Computed values

At the DFT-HSE06 level, InYAl2N4 (space group P3m1) shows a computed band gap of 2.43 eV.

According to HSE06+D3(BJ), C5H12Cl2N4OZn (space group P-1) (at 6 GPa) has a computed band gap of 5.53 eV.

According to r2SCAN+SOC, orthorhombic SnTi3 ([100], [010] shear strain component = +3.38%) has a computed band gap of 0.00 eV.

According to DD-RSH-CAM, zinc-blende beryllium sulfide (biaxially strained by -1.5% in the (111) plane) has a computed band gap of 4.45 eV. In the lab, unstrained BeS (F-43m) shows a band gap of 5.5 eV.

At the DFT-HSE06 level, Ni7Pt (space group #187) (under uniaxial strain of +1% in the [11-20] direction) (remark: doubtful: the cell isn't fully relaxed) shows a computed band gap of 0.00 eV.

At the vdW-DF3-opt2 level, CuTiSc2 (space group #123) (under uniaxial strain of -0.5% in the [001] direction) shows a computed band gap of 0.00 eV.

At the DFT-r2SCAN level, PtRbCsH4 (space group #119) shows a computed band gap of 2.82 eV.

According to evGW0@r2SCAN, CaIrO3-type Al2O3 (space group Cmcm) has a computed band gap of 7.59 eV. Measurements on Al2O3 (sapphire, R-3c) find a band gap of 9.0 eV.

At the TPSS level, Au2Mo (space group #191) shows a computed band gap of 0.00 eV.

According to evGW@r2SCAN, HgAuCsSe2 (space group #67) has a computed band gap of 2.52 eV.

At the DFT-r2SCAN level, cubic cadmium selenide (space group #216) (under uniaxial strain of +0.75% in the [111] direction) shows a computed band gap of 1.00 eV. As measured, unstrained CdSe (zincblende, F-43m) has a band gap of 1.7 eV (300 K).

According to r2SCAN+D3(BJ), NbOBrI2 (space group C2/m) (at 4 GPa) has a computed band gap of 0.92 eV.

According to rev-vdW-DF2, NCl (space group #2) has a computed band gap of 2.77 eV.

At the DFT-HSE06 level, AlCu2Ag (space group #123) shows a computed band gap of 0.00 eV.

At the DFT-PBEsol level, In3AuPt (space group #10) shows a computed band gap of 0.00 eV.

At the PBEsol+DMFT level, InPdPtY (space group #186) shows a computed band gap of 0.00 eV.

At the GW (G₀W₀@r2SCAN) level, HfAl2MnO6 (space group #146) (remark: not the ground state) shows a computed band gap of 5.09 eV.

According to HSEsol, carbon diselenide (CSe2) (space group #136) has a computed band gap of 3.14 eV.

According to r2SCAN50, InAgGeSe4 (space group #82) has a computed band gap of 4.26 eV. Experimentally, InAgGeSe4 (tetragonal) has a band gap of 1.58 eV.

At the DFT-r2SCAN level, CuRu4 (space group #87) shows a computed band gap of 0.00 eV.

According to TASK, B1 yttrium phosphide has a computed band gap of 0.00 eV. As measured, it has a band gap of 1.0 eV.

At the AM05 level, magnesium orthosilicate (Mg2SiO4) (space group #164) (under uniaxial strain of -1.5% in the [1-100] direction) shows a computed band gap of 4.88 eV. As measured, unstrained Mg2SiO4 (forsterite, Pnma) has a band gap of 8.7 eV (300 K, normal-incidence specular reflectance).

At the revM06 level, C6Cl2N4S2 (space group #14) (P = 6 GPa) shows a computed band gap of 2.77 eV.

At the HSE06+D3(BJ) level, C5H11NO2 (space group #14) (P = 4 GPa) shows a computed band gap of 7.50 eV.

According to DFT-HSE06, Bi2CaSr2 (space group #36) ((001) biaxial strain, ε∥ = +3%, ε⊥ = 0) has a computed band gap of 0.47 eV.

According to HISS, C24H56BiI9N4 (space group #2) (under uniaxial strain of +1.5% in the [010] direction) has a computed band gap of 3.17 eV. Experimentally, unstrained C24H56BiI9N4 (P-1) has an optical gap of 1.58 eV (absorption onset).

At the vdW-DF3-opt2 level, ordered Si0.75Ge0.25C (space group #38) (P = 3 GPa) shows a computed band gap of 1.97 eV.

According to DFT-HSE06, ordered Ta2.5Nb1.5N3 (space group #12) has a computed band gap of 0.00 eV.

According to DFT-PBEsol, Au3Cu3P2S8 (space group P1) has a computed band gap of 1.11 eV.

At the DFT-r2SCAN level, LiRbSiF6 (space group #149) shows a computed band gap of 8.05 eV.

According to DFT-HSE06, ReSrF6 (space group #166) has a computed band gap of 4.09 eV.

According to DFT-PBEsol, ferroelectric orthorhombic zirconium dioxide (biaxially strained by +3% in the (010) plane) has a computed band gap of 3.69 eV. Experiment gives unstrained ZrO2 (P21/c) a band gap of 5.5 eV.